Compound & Space group & System & Method & Remark & Result & measured \\
\hline
Te$_3$SeO$_8$ & #6 & - & SevenNet-0+D3(BJ) (machine-learned potential) & doubtful: it relaxed to a cell whose proportions differ from the given one's by over 8% & atomic volume 14.3 A^3/atom & Te3SeO8 (P-1): volume = 14.64 Å³/atom (diffraction) \\
Mg2Pd & I4/mmm & - & PBEsol & - & lowest zone-center optical phonon frequency (negative if imaginary) 170.7 cm-1; ab-plane electron-phonon resistivity at 300 K 5.099 μΩ-cm; ρ$_{ph}$(300 K) along c 5.896 μΩ-cm; e-ph coupling constant 0.228; electron MFP at 300 K 20.05 nm & - \\
K$_2$SeI$_4$ & #139 & applied [001]–[110] shear of +2.25% & r2SCAN & - & average nearest-neighbor distance ⟨d$_{NN}$⟩ 3.058 Å; shortest Se nearest-neighbour distance 2.823 Å; maximum first-shell bond length around selenium 2.823 Å & - \\
Ti4GaPb & P-6m2 & - & HSE03 & - & Hill shear modulus 62.42 GPa; E$_{VRH}$ 160.4 GPa; elastic constant C$_{11}$ 216.3 GPa; elastic constant C$_{12}$ 118.7 GPa; elastic constant C$_{13}$ 51.80 GPa; elastic constant C$_{33}$ 244.5 GPa & - \\
Pb2SbBr & R-3m & - & r2SCAN & without LO-TO splitting & highest-frequency Γ mode without LO–TO splitting 116 cm-1 & - \\
CaZrIr2 & P4/mmm & -4.5% biaxial strain in the (001) plane & r2SCAN & - & lowest zone-center optical phonon frequency (negative if imaginary) 87.54 cm-1 & - \\
Pd2Ga3 & P-3m1 & - & PBEsol & - & density of electronic states g(E) within roughly 0.2 eV on either side of the Fermi level 0.283 states/eV per atom; Hill shear modulus 43.87 GPa; E$_{VRH}$ 117.5 GPa; elastic constant C$_{11}$ 177.2 GPa; elastic constant C$_{12}$ 88.39 GPa; elastic constant C$_{13}$ 88.49 GPa & - \\
La$_2$PdCu & #38 & - & HSE06 & - & atomic volume 26.0 A^3/atom & - \\
Ag$_2$Al$_2$SeS$_3$ & #5 & - & r2SCAN & - & electron effective mass m* 0.22 mₑ & - \\
AgAuAs$_2$O$_4$ & #6 & - & PBEsol & - & D$_{calc}$ 7.604 g/cm^3; average nearest-neighbor distance ⟨d$_{NN}$⟩ 1.909 Å; a-axis lattice constant 5.631 Å; lattice constant b 3.054 Å; c-axis length 6.689 Å; β (conventional cell) 100.0 degrees & - \\
Hg$_6$Se$_2$Te$_3$S & #5 & - & optB86b-vdW & doubtful: it includes the strain energy of another functional's geometry & E$_{form}$ -0.05 eV per atom & - \\
Zn$_2$Sn$_2$S$_3$Se & #8 & - & r2SCAN & doubtful: it relaxed to a cell whose proportions differ from the given one's by over 8% & compression modulus 15 GPa & - \\
Ag$_2$B$_2$TeS$_2$Se & #5 & ε$_{biax}$ = +2.4% in the (001) plane & RS-DDH & - & calculated band gap 1.97 eV & - \\
ScCuO$_2$ & #113 & - & HSE06 & - & lowest zone-center optical phonon frequency (negative if imaginary) 37.04 cm-1 & - \\
SrFe2O6 & P-31m & - & PBEsol & not the ground state & Debye characteristic temperature from elastic data 472.6 K & - \\
C & Fd-3m & -1.5% biaxial strain in the (110) plane & PET-OMat-S+D3(BJ) (machine-learned potential) & - & strain energy 9.835 meV atom⁻¹; mean in-plane stress (negative in compression) -19.22 GPa & - \\